Calculated properties

Formula	Symmetry	Case	measured	Theory	Remark	Result
orthorhombic ordered Cd0.5Hg0.5S	Pmn2_1	-	-	PET-MAD-S 1.6 (machine-learned potential)	-	V/N 25.8 Å³/atom
rhombohedral Al3Ga4As7	R3m	R3m chemical order, 14% hetero-pairs	-	LAK	doubtful: it includes the strain energy of another functional's geometry	E_f -0.52 eV per atom
monoclinic PtHfS4	P2/m	biaxially strained by +1.6% in the (001) plane	-	optB88-vdW	-	V/N 21.0 Å³/atom
GaAl2As3	P3m1	+1.5% biaxial strain in the (0001) plane	-	GFN1-xTB (tight binding)	-	V/N 22.9 Å³/atom
cubic NbNaO3	-	-	volume = 12.24 Å³/atom (diffraction)	DFT (PBEsol)	-	V/N 12.3 Å³/atom
tetragonal TaYO4	P-4m2	-	-	DFT (PBE)	doubtful	average electron effective mass 0.70 m₀
tetragonal Sn5MgO6	P4mm	biaxially strained by -0.75% in the (001) plane	-	r²SCAN+D3(BJ)	doubtful	reciprocal of the direction-averaged inverse hole effective mass 1.087 m₀
tetragonal ordered Sn0.25Si0.25Ge0.5	P-4m2	uniaxial strain ε = -1% along [100]	-	DFT (LDA)	-	E(ε) − E(0) 0.905 meV atom⁻¹; uniaxial stress (tension positive) -1.154 GPa
Ca2SrP2O8	R-3m	+1.2% uniaxial strain along [0001]	-	PBEsol+D3(BJ)	-	calculated band gap 5.37 eV
rhombohedral AuSbTe2	R3m	biaxially strained by -4.5% in the (11-20) plane	-	DFT (PBE)	-	cell parameter along the c axis 20.25 Å; mass density 8.907 g/cc; mean distance to the closest neighbouring atom 2.828 Å; minimum first-shell coordination distance d_min of Te 2.765 Å; distance from Te to its farthest first-shell neighbor 3.327 Å; relative change in the (11-20) interplanar spacing 5.375 %
trigonal VNb3Se4Te4	P3m1	biaxially strained by +1% in the (10-10) plane	-	PBE+D3(BJ)	doubtful	DOS near EF (about ±0.4 eV) 0.716 states/eV per atom; spin polarization near the Fermi level -3.48 %
ZrTiO4	Cmmm	+2% biaxial strain in the (001) plane, other dimensions held	-	PET-MAD-S 1.6 (machine-learned potential)	-	E(ε) − E(0) 12.64 meV atom⁻¹; direction-averaged in-plane stress σip (positive for tension) 8.280 GPa